First-principles data

SrPd₂Ge₂ (Fmmm, no. 69) by SCAN → calculated bandgap energy 0.00 eV [experiment: SrPd2Ge2 (ThCr2Si2 type, I4/mmm): band gap 0 eV (a metal, no gap)]
CaF₂ (calcium difluoride), film, in (111) orientation,, about 13 Å thick, with Br for the outermost F by r²SCAN → valence band maximum below the vacuum level 7.91 eV
ordered Zr₀.₅Ti₀.₅O₂(001) surface (P2₁, no. 4), 10.3 Å film by HSE06 → valence band maximum below the vacuum level 5.25 eV
Zr₄CN₃ (Pm-3m, no. 221), Pb(Zr) center (next to 2 C and 4 N), 6.25% Pb by PBEsol → a-axis length 4.616 angstrom, average of the 6 shortest interatomic distances from the doping site 2.418 angstrom, volume change per atom 2.311 %
CdAl₂ (Immm, no. 71) by RPBE (remark: doubtful: it relaxed to a cell whose proportions differ from the given one's by over 8%) → density of states within about 0.2 eV of the Fermi energy 0.404 states/eV per atom, average band velocity magnitude at EF 11.92 10⁵ m/s, GH 15.28 GPa, Young's modulus (Voigt–Reuss–Hill average) 41.95 GPa, Poisson's ratio (Hill) 0.373, polycrystalline longitudinal sound velocity 4.012 km/s
TaNbC2 (P4/mmm), (110) surface, 8.9 Å film by PBE (remark: doubtful: it includes the strain energy of another functional's geometry) → γ_surf 1.47 J/m²
orthorhombic tridymite (silicon(IV) oxide) (C222₁, no. 20), (110) facet, 4.4 Å film by PBE+D3(BJ) (remark: doubtful: it includes the strain energy of another functional's geometry) → γ_surf 0.63 J/m² [experiment: SiO2 (amorphous): mean surface energy 0.259 J/m² (296 K, surface enthalpy, dried precipitated silica gel, heat of solution calorimetry)]
Fe₆SnBi (P-6m2, no. 187) by PET-OMat-S (machine-learned potential) → cell volume per atom 14.7 Å³/atom
face-centered cubic elemental ruthenium(111) surface, 13.0 Å film by LDA → γ_surf 2.92 J/m²
WSiC₂(11-20) surface (R3m, no. 160), 7.7 Å film by WC → density of states within about 0.2 eV of the Fermi energy 0.401 states/eV per atom
YScIn2N4 (Pm), C substituting for N (site 5 of 8), 6.25% C by r²SCAN → net μ_spin per cell 1 μ_B, largest atomic spin magnetic moment 0.264 μ_B
Sr₄Zr₃SnO₁₂ (P4/m, no. 83) by PBE → density 5.523 g/cm^3, mean nearest-neighbour distance 2.198 angstrom, a-axis length 5.796 angstrom, lattice parameter c 8.365 angstrom, mean interatomic distance between tin and its 6 nearest neighbouring atoms 2.086 angstrom, mean interatomic distance between zirconium and its 6 nearest neighbouring atoms 2.100 angstrom
chalcopyrite CuAlSe2 (I-42d) by PET-OMat-S (machine-learned potential) → cell volume per atom 22.2 Å³/atom [experiment: volume 21.54 Å³/atom (diffraction)]
Si (elemental silicon) (C2/m, no. 12), (110) facet, 13.9 Å film, hydrogen-capped by r²SCAN → conduction band minimum below the vacuum level 3.59 eV
rock-salt sodium fluoride by PBE → polycrystalline longitudinal sound velocity 5.614 km/s, polycrystalline transverse sound velocity 3.304 km/s, elastic Debye temperature θD 464.4 K [experiment: longitudinal speed of sound 5.663 km/s (NaCl structure, polycrystal, derived from elastic constants and density, VRH average), transverse speed of sound 3.34 km/s (rock salt, polycrystal), Debye temperature 492 K (cubic, single crystal)]
ZrTiSn₃Se₁₀ (Cm, no. 8) by r2SCAN+rVV10 (remark: doubtful: it includes the strain energy of another functional's geometry) → formation energy -0.78 eV/atom
ordered In₀.₅Ga₁.₅NAs (Fmm2, no. 42) by PBEsol → density 5.961 g/cm^3, mean nearest-neighbour distance 2.144 angstrom, a-axis length 7.190 angstrom, cell parameter along the b axis 7.444 angstrom, lattice parameter c 10.45 angstrom, mean interatomic distance between gallium and its 2 nearest neighbouring atoms 2.039 angstrom
SbTaSe4 (Cm), sheet, 2 layers by PBE+D3(BJ) → calculated bandgap energy 0.00 eV
GaAl₅As₅P (Pmm2, no. 25) by PET-OMat-S (machine-learned potential) → GH 40.71 GPa, Young's modulus (Voigt–Reuss–Hill average) 101.8 GPa, Γ-point frequency of the computational cell's topmost phonon branch 412.8 cm⁻¹, mixing energy relative to GaAl₅As₆ and GaAl₅P₆ in the Pmm2 structure 1.486 meV per atom, Poisson's ratio (Hill) 0.251, estimated Vickers hardness (empirical correlation) 6.147 GPa
α′-Ag₃In(111) surface, 9.8 Å film by PBE → density of states within about 0.2 eV of the Fermi energy 0.418 states/eV per atom
ordered MoS₀.₅SeTe₀.₅ (P3m1, no. 156), I(S) center, 1 in 4 by HSE06 (remark: doubtful) → net μ_spin per cell 1 μ_B
Mg₂ZnO₃ (P-3m1, no. 164), Cd(Zn) center, 1 in 6 by r²SCAN → a-axis length 3.490 angstrom, lattice parameter c 12.89 angstrom, average of the 5 shortest interatomic distances from the doping site 2.216 angstrom, volume change per atom 2.230 %
InAlTe2 (P-6m2) by PET-OMat-S+D3(BJ) (machine-learned potential) → cell volume per atom 32.6 Å³/atom
TiCo₆Si₅Ge (P-6m2, no. 187) by PBE → formation energy -0.42 eV/atom
Ta2VC3 (Immm), (010) surface, 10.9 Å film by PBEsol → mean nearest-neighbour distance 2.110 angstrom, z_max − z_min of the slab's atomic positions 8.820 angstrom, shortest interatomic distance d_min 2.010 angstrom
InAlO₃ (Cm, no. 8) by PBEsol (remark: doubtful) → orientationally averaged effective hole mass (harmonic average) 2.967 mₑ
Mg4SiGe (P4/mmm) by PBE → density 2.525 g/cm^3, mean nearest-neighbour distance 2.762 angstrom, mean interatomic distance between germanium and its 8 nearest neighbouring atoms 2.770 angstrom, mean interatomic distance between silicon and its 8 nearest neighbouring atoms 2.760 angstrom
CoAl₇(010) surface (C2/m, no. 12), 7.1 Å film by PBEsol → γ_surf 1.30 J/m²
PdGa₂Al₂Ge (R3m, no. 160) by LDA → calculated bandgap energy 0.00 eV
TaWSi₄ (C2/m, no. 12), Nb(W) center, 25% Nb by optB88-vdW → density of states within about 0.4 eV of the Fermi energy 0.256 states/eV per atom
MgZn₂S₃ (R3m, no. 160) by HSEsol → calculated direct band gap 3.519 eV
HfN (hafnium(III) nitride) (Immm, no. 71) by PBEsol → density of states within about 0.4 eV of the Fermi energy 0.293 states/eV per atom, free-carrier plasma energy averaged over all directions 9.368 eV, mean ρ0 × λ over crystal directions 6.449 10⁻¹⁶ Ω m² [experiment: HfN (Fm-3m): plasma energy 8.01 eV (film, 295 K, Drude-Lorentz fit to published optical spectra)]